First-principles data

Rb2AgCl7 in C2/m, (100) surface, 10.0 Å film by rev-vdW-DF2 -> calculated min. direct gap 0.784 eV
LiZrRhPb in F4̄3m, No. 216 by HSE06 -> calculated min. direct gap 2.207 eV
Rb2NaIrBr6 in P-3m1 by vdW-DF -> calculated min. direct gap 1.897 eV
FrCdI₃ in C2/m, No. 12, (001) surface, 6.1 Å thick film by HSE03 -> calculated min. direct gap 4.203 eV
MgCd₄Se₅ in I4̄, No. 82, (100) surface, 4.8 Å thick film by HSE06 -> calculated min. direct gap 2.596 eV
MgCd₂SSe₂ in Cmc2₁, No. 36, (010) surface, 3.6 Å thick film by r2SCAN -> calculated min. direct gap 2.757 eV
Ga3Al2P5 in Imm2, (100) surface, 7.7 Å film by PBEsol+D3(BJ) -> calculated min. direct gap 1.185 eV
Pb₃SSeTe in P2₁/m, No. 11 by r2SCAN -> calculated min. direct gap 1.212 eV
In₃Al₂N₂P₃ in Imm2, No. 44 by r2SCAN -> calculated min. direct gap 0.631 eV
diaspore-type HGaO₂, (010) surface, 4.5 Å thick film by HSE06 -> calculated min. direct gap 4.765 eV; vs experiment: HGaO2 (α, Pnma): optical gap = 5.27 eV (direct allowed transition, sol-gel dip-coated film on quartz, UV-VIS absorption)
Al₂NP in Pmc2₁, No. 26, (110) surface, 9.0 Å thick film by HSE06 -> calculated min. direct gap 2.714 eV
LaPdP in P6₃/mmc, No. 194, (112̄0) surface, 6.3 Å thick film by HISS -> calculated min. direct gap 0.497 eV
In₂Ga₂Se₅Te in Cm, No. 8 by r2SCAN+D3(BJ) -> calculated min. direct gap 0.577 eV
InAlAsSb in Pmn2₁, No. 31 by N12-SX -> calculated min. direct gap 1.166 eV
CdAs₂ in P4₁2₁2, No. 92, (001) surface, 10.3 Å thick film by HSE06 -> calculated min. direct gap 1.916 eV
CdHg4ZnS6 in Cm by HSE06 -> calculated min. direct gap 1.008 eV
AgSnInSe₃ in Cmcm, No. 63 by HISS -> calculated min. direct gap 1.604 eV, directionally averaged hole effective mass (harmonic mean) 0.422 mₑ
Sr₂CdO₃ in Immm, No. 71, (001) surface, 10.4 Å thick film by sX-LDA -> calculated min. direct gap 2.083 eV
CaBiO₃ in P2₁/c, No. 14 by r2SCAN+D3(BJ) -> calculated min. direct gap 1.619 eV
CsAgS₃ in C2/c, No. 15, (010) surface, 12.9 Å thick film by PBEsol -> calculated min. direct gap 1.566 eV
Ag₂SnSe₃ in Fdd2, No. 43, (010) surface, 12.8 Å thick film by HSE06 -> calculated min. direct gap 1.103 eV
AgZnGaTe₃ in Cm, No. 8, (010) surface, 8.7 Å thick film by r2SCAN -> calculated min. direct gap 1.673 eV
K₂PbSnAs₂ in P3m1, No. 156 by HISS+SOC -> calculated min. direct gap 0.772 eV
YTaN2O in Pnma, (001) surface, 11.0 Å film by HSE06 -> calculated min. direct gap 3.016 eV; vs experiment: bulk YTaN2O (alloy, Pnma): band gap = 2.1 eV (diffuse reflectance)